First-principles data

| crystal | space group | system | experiment | method | remark | CBM depth below vacuum [eV] |
|---|---|---|---|---|---|---|
| SnPtS2Se2 | C2/m | sheet, 1 layer | - | PBE+D3(BJ) | - | 4.73 |
| B-tantalum pentoxide(001) surface | - | 10.7 Å film | Ta2O5 (phase not stated): electron affinity 3.3 eV | DFT-PBEsol | - | 5.61 |
| vacancy-ordered double perovskite cesium tellurium chloride(111) surface | - | 12.1 Å film | - | DFT-PBEsol | - | 3.42 |
| 2H-molybdenum ditelluride | P6$_{3}$/mmc | sheet, 1 layer | MoTe2 (P63/mmc): electron affinity 4.14 eV (film, 5.6 nm, UPS valence edge combined with the Tauc gap) | DFT (LDA) | - | 3.91 |
| ordered Hf$_{0.5}$Ti$_{0.5}$O$_{2}$(100) surface | Pmn2$_{1}$ | 7.8 Å film | - | DFT-PBEsol | - | 3.59 |
| Sb$_{2}$OTe$_{2}$ | C2/m | sheet, 1 layer | - | PBE+D3 | - | 3.22 |
| ordered Ge$_{0.5}$Si$_{0.5}$O$_{2}$(100) surface | P$\bar{4}$2$_{1}$m | 4.4 Å film | - | DFT (r2SCAN) | - | 3.85 |
| w-indium nitride(10$\bar{1}$0) surface | - | 6.2 Å film | InN (P63mc): electron affinity 5.8 eV (approximate) | DFT-PBE | - | 4.56 |
| rhombohedral boron nitride | - | sheet, 2 layers | BN (cubic, F-43m): electron affinity -0.3 eV | MS2 | doubtful | 0.93 |
| ordered GaP$_{0.5}$As$_{0.5}$(11$\bar{2}$0) surface | P3m1 | 5.9 Å film | - | PBEsol+D3(BJ) | - | 4.54 |
| cristobalite-type germanium dioxide(100) surface | P4$_{1}$2$_{1}$2 | 5.0 Å film | - | PBE0@PBE | - | 3.95 |
| hafnium silicate(10$\bar{1}$0) surface | P6$_{3}$mc | 5.1 Å film | - | DFT-PBE | - | 3.03 |
| As2STe2 | Cm | (010) surface, 3.9 Å film | - | DFT-PBEsol | - | 4.15 |
| ordered Ge$_{0.4}$Si$_{0.6}$(001) surface | C2/m | 5.3 Å film, hydrogen-capped | - | DFT-PBEsol | - | 3.12 |
| c-sodium thioantimonate(001) surface | - | 7.1 Å film | - | DFT (r2SCAN) | - | 3.99 |
| cubic BaCl2 | Fm-3m | (110) surface, 7.7 Å film | - | PBEsol+D3(BJ) | - | 0.44 |
| ZnF2 | - | (001) film, about 8 Å thick, with Mg for the outermost Zn | - | HSE06@PBE | - | 2.52 |
| 6R-lead iodide | - | sheet, 2 layers | - | DFT (LDA) | - | 3.97 |
| ordered Sr$_{0.5}$Ca$_{0.5}$H$_{2}$ | - | (010) film, about 14 Å thick (on the ordered crystal's own axes), with Cl for the outermost H | - | hybrid DFT (HSE06) | - | 1.88 |
| tetragonal zirconia(100) surface | - | 12.7 Å film | ZrO2 (phase not stated): electron affinity 2.07 eV | revTPSS | - | 2.08 |
| LaCuOTe | P4/nmm | (100) surface, 10.3 Å film | - | DFT-PBEsol | - | 2.08 |
| magnesium oxide(001) surface | Fm$\bar{3}$m | 4.2 Å film | MgO (rocksalt, Fm-3m): electron affinity 0.85 eV (300 K) | DFT (r2SCAN) | - | 1.48 |
| AlBN$_{2}$(11$\bar{2}$0) surface | R3m | 8.6 Å film | - | revPBE | - | 2.40 |
| AlCl3 | C2/m | sheet, 1 layer | - | PBE0@PBE | - | 1.42 |
| In$_{2}$AlSb$_{3}$(11$\bar{2}$0) surface | P3m1 | 9.1 Å film | - | DFT-PBEsol | - | 3.97 |
| ordered Ga$_{0.5}$Al$_{0.5}$P(11$\bar{2}$0) surface | P3m1 | 9.6 Å film | - | rSCAN | - | 3.93 |
| orthorhombic indium monosulfide(001) surface | - | 7.9 Å film | - | DFT (LDA) | - | 4.58 |
| SnGeBi4Te8 | P-1 | sheet, 2 layers | - | DFT (LDA) | - | 4.65 |
| rock-salt sodium chloride(110) surface | Fm$\bar{3}$m | 11.9 Å film | NaCl (Fm-3m): electron affinity 0.5 eV (single crystal, from Ag vacuum threshold minus Ag contact barrier, internal photoemission threshold) | r²SCAN+D3(BJ) | - | 1.40 |
| alpha-germanium monosulfide | - | sheet, 3 layers | GeS (Pnma): electron affinity 4.11 eV (photoemission ionisation energy minus band gap) | DFT (LDA) | - | 3.80 |
| BiSbI6 | R3 | sheet, 2 layers | - | PBE+D3 | - | 3.93 |
| rubidium borohydride | - | (001) film, about 10 Å thick (on the ordered crystal's own axes), with F for the outermost H | - | DFT (r2SCAN) | - | 0.60 |